First-principles data

r2SCAN meta-GGA predicts that TiGe3O8 in C2/m (+1% biaxial strain in the (010) plane) has a distance from oxygen to the furthest atom in its first coordination sphere of 1.996 Å and an out-of-plane strain normal to (010) of -0.621 %.

PBE+D3 gives Lu₂PBi in R-3m a DOS near EF (about ±0.2 eV) of 0.297 states/eV per atom and an average vF of 5.756 10⁵ m/s.

PBEsol+D3(BJ) predicts that ordered GaTe₀.₅Se₀.₅ in P-3m1 (under biaxial strain of +2.4% in the (0001) plane) has a V/N of 27.0 Å3/atom.

optB88-vdW gives C15 ZrZn₂ (-3% [001] uniaxial strain) a V/N of 16.2 Å3/atom. Experimentally, unstrained ZrZn2 (Fd-3m) has a volume of 16.86 Å³/atom (diffraction).

PBE+D3(BJ) gives CdCl2 in P-3m1 a ρ of 4.048 g/cm3, an average nearest-neighbor distance ⟨dNN⟩ of 2.652 Å, a lattice parameter along the a axis of 3.855 Å and a min. NN distance for Cd of 2.652 Å. In experiments on CdCl2 (C19, R-3m), the density is 4.049 g/cm³.

MACE-MPA-0 (machine-learned potential) gives Y₃Ga₂N₅ in R-3m a heat of formation of -0.93 eV per atom.

MACE-MPA-0 (machine-learned potential) gives Ag₂CuSn₃ in P6₃/mmc (remark: without LO-TO splitting) a top zone-centre optical mode of 167 cm⁻¹.

GGA-PBE gives BaCaZrSnO₆ in F-43m a ρ of 5.635 g/cm3, an average nearest-neighbor distance ⟨dNN⟩ of 2.240 Å, a lattice parameter along the a axis of 8.290 Å and an average Ca-site bond length (12 nearest neighbors) of 2.931 Å.

GGA-PBE predicts that beta-germanium nitride in P6₃/m (remark: doubtful: it includes the strain energy of another functional's geometry) has a heat of formation of 0.00 eV per atom. In the lab, Ge3N4 (phase not stated) shows a formation enthalpy of -0.0935 eV/atom (298 K).

GGA-PBE predicts that TiSnSe in P3m1 has a V/N of 22.3 Å3/atom.

GGA-PBEsol gives PbSrTi₂O₆ in Fm-3m a V/N of 11.9 Å3/atom.

PW91 predicts that La₄N₂Te₃ in Pnnm has a hole effective mass mh* harmonically averaged over directions of 0.710 m₀.